Computed values

SrTe (P6_3/mmc), uniaxially strained by +2.4% along [11-20], zero transverse strain; GW (G0W0@r²SCAN); computed lowest direct band-gap energy E_dir: 3.592 eV; vs measured: unstrained SrTe (Fm-3m): smallest direct gap = 3.6 eV (optical spectroscopy)
TiLa2CaO6 (R-3); LC-ωPBE; computed lowest direct band-gap energy E_dir: 10.49 eV
SiH3Br (Cmc2_1); r2SCAN meta-GGA; computed lowest direct band-gap energy E_dir: 5.346 eV
GaBP2 (P-4m2); GW (G0W0@HSE06); computed lowest direct band-gap energy E_dir: 1.738 eV
MgCaAsCl (R-3m), at a pressure of 3 GPa; mBJ; computed lowest direct band-gap energy E_dir: 3.261 eV
B4P2AsSb (Amm2), at a pressure of 2.5 GPa; M11-L; computed lowest direct band-gap energy E_dir: 0.932 eV
ordered In0.125Ga0.875Se0.75S0.25 (P3m1), at a pressure of 1 GPa; optB86b-vdW; computed lowest direct band-gap energy E_dir: 0.825 eV
AlGaInAs3 (C222_1); HSE06 hybrid DFT; computed lowest direct band-gap energy E_dir: 1.418 eV
ZnCaLi2Rb2Se4 (C222), [010]–[001] shear strain: +3.38%; HSE06 hybrid DFT; computed lowest direct band-gap energy E_dir: 3.312 eV
Al2GaN3 (P6_3mc), at a pressure of 16 GPa; HSE06 hybrid DFT; computed lowest direct band-gap energy E_dir: 5.143 eV; vs measured: Al2GaN3 (alloy, P63mc): band gap = 4.87 eV (film, optical transmittance and reflectance)
AuK4Br2Cl (P2/m); RS-DDH; computed lowest direct band-gap energy E_dir: 5.210 eV
SnHf2SSe5 (Cm), uniaxially strained by +1% along [010]; HSE06+D3(BJ); computed lowest direct band-gap energy E_dir: 0.829 eV; ΔE vs. the undeformed cell: 0.818 meV/atom; uniaxial stress (+ tensile, − compressive): 1.081 GPa